Calculated properties

HSE06 run on In4AlGaN6 [Pm], +1% uniaxial strain along [100] finished: theoretical minimum direct band gap = 1.213 eV, strain energy E_s = 0.861 meV atom⁻¹, stress along the uniaxial loading direction (positive for tension) = 2.016 GPa
PBEsol run on orthorhombic GaB2As3 [Imm2] finished: lowest zone-center optical phonon frequency (negative if imaginary) = 97.76 cm-1, average κ_L at 300 K = 66.07 W m-1 K-1, mean κ_lat of the monoisotopic crystal at T = 300 K = 68.49 W m-1 K-1
PBEsol run on cubic ordered Hf0.5Ti0.5Ru [Fm-3m], (001)-plane biaxial strain: +2.4% finished: electronic density of states near the Fermi level (within about 0.2 eV) = 0.236 states/eV per atom, average band velocity magnitude at E_F = 4.216 10⁵ m/s, strain energy E_s = 24.80 meV atom⁻¹, half-trace of the in-plane stress tensor (compression negative) = 10.41 GPa
MACE-MPA-0 (machine-learned potential) run on rhombohedral Ti2W3 [R-3m], (0001)-plane biaxial strain: +3% finished: lowest zone-center optical phonon frequency (negative if imaginary) = 132.6 cm-1
HSE06 run on tetragonal Zr2Cu2Si2AsP [P4mm] finished: bulk modulus = 139 GPa
HSE06 run on tetragonal TiNiIn5 [P4/mmm] finished: theoretical band gap = 0.00 eV
PBEsol run on trigonal Co2Al2Ge [P-3m1] finished: lowest zone-center optical phonon frequency (negative if imaginary) = 156.0 cm-1, 300 K lattice-scattering resistivity in the basal plane = 9.275 micro-ohm cm, 300 K lattice-scattering resistivity along c = 15.52 micro-ohm cm, dimensionless electron–phonon coupling λ_el-ph = 0.204, conduction-electron mean free path at 300 K = 10.54 nm
r2SCAN run on tetragonal Ga2S2Se [I41md] finished: formation energy from the elements = -0.79 eV atom⁻¹
PET-OMat-S (machine-learned potential) run on orthorhombic nickel titanium (TiNi) [Pnma] finished: average volume per atom = 13.7 Å³ per atom [lab value: TiNi (P21/m): volume 13.64 Å³/atom (diffraction)]
mBEEF run on In4AsSb3 [P3m1] finished: average volume per atom = 33.5 Å³ per atom
r²SCAN+D3(BJ) run on triclinic In2Si4O11 [P-1] finished: m_e* = 0.60 m₀
DD-RSH-CAM+SOC run on monoclinic Sr2Ca4TeSeS4 [C2] finished: theoretical band gap = 3.39 eV
rVV10 run on rhombohedral MgAcSiBr [R-3m], in the MgAcGeBr lattice (remark: without LO-TO splitting) finished: highest-frequency Γ mode without LO–TO splitting = 304 cm-1
PBEsol run on hexagonal AgV4GaC2 [P-6m2] finished: elastic tensor component C33 = 315.1 GPa, elastic tensor component C44 = 81.37 GPa, isotropic Poisson ratio (VRH) = 0.262, longitudinal sound velocity v_l (polycrystalline) = 6.747 km s⁻¹, speed of sound (shear waves, polycrystal) = 3.831 km s⁻¹, Debye temperature Θ_D from the average sound velocity = 555.6 K
SevenNet-0 (machine-learned potential) run on monoclinic GdGa3O6 [C2/m] finished: G_VRH = 52.85 GPa, E_Hill = 138.3 GPa, largest normal-mode wavenumber at the simulation cell's Brillouin-zone center = 723.3 cm-1, isotropic Poisson ratio (VRH) = 0.308, longitudinal sound velocity v_l (polycrystalline) = 5.667 km s⁻¹, speed of sound (shear waves, polycrystal) = 2.985 km s⁻¹
r2SCAN run on rhombohedral ordered InP0.8Sb0.2 [R3m] finished: formation energy from the elements = -0.31 eV atom⁻¹
PBEsol+DMFT run on rhombohedral MgVN2 [R-3m] finished: theoretical band gap = 0.00 eV
rVV10 run on BiAlPAs [Cc] finished: average volume per atom = 26.4 Å³ per atom
HSE06 run on Au2ZnSiTe4 [I-42m] finished: average volume per atom = 29.4 Å³ per atom
r2SCAN run on cubic MgTiPtZn [F-43m] finished: resistivity ρ at 300 K = 64.4 micro-ohm cm
optB88-vdW run on tetragonal HfTi2In [P4/mmm] finished: average volume per atom = 19.3 Å³ per atom
PBEsol run on rhombohedral ordered In0.5Ga0.5N [R-3m], (10-10)-plane biaxial strain: -0.8% (remark: doubtful) finished: mean high-frequency relative permittivity = 9.429, direction-averaged n(0) = 3.071
rev-vdW-DF2 run on triclinic InSeH [P1] finished: theoretical band gap = 1.29 eV
r2SCAN run on tetragonal MgCdZn2O4 [I-42m] finished: average volume per atom = 12.8 Å³ per atom
HSE06 run on hexagonal Ti2RhC [P63/mmc] finished: electronic density of states near the Fermi level (within about 0.2 eV) = 0.341 states/eV per atom
HSE06 run on tetragonal ordered Sn0.375Si0.625 [I-42m] finished: theoretical minimum direct band gap = 1.147 eV, directional harmonic mean hole mass ⟨1/m_h*⟩⁻¹ = 0.163 m₀, G_VRH = 48.09 GPa, E_Hill = 118.1 GPa, elastic tensor component C11 = 119.9 GPa, elastic tensor component C12 = 47.99 GPa
r2SCAN run on Ta2NbN3 [P63/mmc] finished: 300 K lattice-scattering resistivity in the basal plane = 21.13 micro-ohm cm, 300 K lattice-scattering resistivity along c = 30.35 micro-ohm cm, dimensionless electron–phonon coupling λ_el-ph = 0.406, conduction-electron mean free path at 300 K = 8.017 nm
PBEsol run on cubic K3TeF [Pm-3m] finished: static dielectric constant κ = 9.2
optB86b-vdW run on hexagonal silver cyanide (AgCN) [P6mm] (remark: doubtful: it relaxed to a cell whose proportions differ from the given one's by over 8%) finished: average volume per atom = 17.2 Å³ per atom
HSE12s run on orthorhombic ZnSnAsSb [I212121] finished: theoretical minimum direct band gap = 0.324 eV
GAM run on orthorhombic IrSi2 [Pnnm] finished: formation energy from the elements = -0.24 eV atom⁻¹
WC run on orthorhombic Ni5Ag3 [Cmmm], in the Pd5Ag3 lattice finished: net magnetic moment μ = 0.35 μ_B/atom